Simulation summary

F1 O3 Sr1 V1 in P2₁/c
functional: DFT-r2SCAN
calculated least direct gap: 4.05 eV

Cl3 Li1 S1 Ti1 in P3̄1m
functional: DFT-HSE06
calculated least direct gap: 1.31 eV

Hg1 Mo1 Se2 in R3m
functional: DFT-HSE06
calculated least direct gap: 0.89 eV

Li2 O5 V3 in P4₁
functional: r2SCAN+U
calculated least direct gap: 0.51 eV

HfTi2S6 in P-31m
functional: DFT-HSE06
calculated least direct gap: 1.58 eV
calculated band gap with spin-orbit coupling: 0.90 eV

Cr4 Fe1 Li1 S8 in F4̄3m
functional: DFT-HSE06
calculated least direct gap: 1.89 eV

Be1 F2 in C2/c
functional: r2SCAN0
calculated least direct gap: 12.26 eV
density: 2.41 g/cm³
energy above competing phases: -2104 meV/atom
lab value: Be1 F2 (amorphous, vitreous): density = 2 g/cm³

orthorhombic BaSi₂
functional: DFT-HSE06
calculated least direct gap: 1.34 eV
lab value: BaSi2 (Pnma): smallest direct gap = 1.39 eV (film, 500 nm, 295 K, direct absorption edge from photocurrent spectrum)

Co2 H1 Mn1 O6 in Cm
functional: DFT-HSE06
calculated least direct gap: 0.99 eV

PbBeF6 in P21/m
functional: DFT-HSE06
calculated least direct gap: 4.37 eV

Ga1 O5 V2 in C2/c
functional: r2SCAN+U
calculated least direct gap: 0.84 eV

Cd3 Ir1 O6 in R3
functional: DFT-HSE06
calculated least direct gap: 1.78 eV

N3 P1 Zn2 in P6₃mc
functional: DFT-HSE06
calculated least direct gap: 3.63 eV

Ca3 O5 Zn2 in Pmn2₁
functional: DFT-r2SCAN
calculated least direct gap: 1.93 eV

Li4MnTe3 in P-3m1
functional: DFT-HSE06
calculated least direct gap: 2.57 eV

ordered Cd₀.₄Zn₀.₆O in Pmn2₁
functional: DFT-r2SCAN
calculated least direct gap: 0.37 eV
lab value: Cd0.4Zn0.6O (alloy, wurtzite, P63mc): optical gap = 2.95 eV (direct, electrodeposited polycrystalline film, optical transmission)

perovskite MgGeO3 in Pnma
functional: DFT-HSE06
calculated least direct gap: 4.99 eV
lab value: MgGeO3 (Pbca): optical gap = 5.68 eV (polycrystal, 295 K, diffuse reflectance)

Cs3CoFe3O8 in P1
functional: DFT-HSE06
calculated least direct gap: 2.80 eV
density: 4.32 g/cm³
energy above competing phases: 12 meV/atom

Al1 P1 Si1 in P3m1
functional: DFT-HSE06
calculated least direct gap: 2.65 eV

H2 Hf3 Mg2 N8 Ta2 in P3̄m1
functional: DFT-r2SCAN
calculated least direct gap: 1.44 eV

Bi2 O2 Se1 in I4/mmm
functional: DFT-HSE06
calculated least direct gap: 2.13 eV

S2 Zr1 in Fd3̄m
functional: r2SCAN+rVV10
calculated least direct gap: 0.71 eV

Bi1 Sc2 Se5 in C2/m
functional: r2SCAN+rVV10
calculated least direct gap: 1.30 eV

Ni3IrO6 in R3
functional: DFT-HSE06
calculated least direct gap: 1.24 eV
density: 7.69 g/cm³
energy above competing phases: 57 meV/atom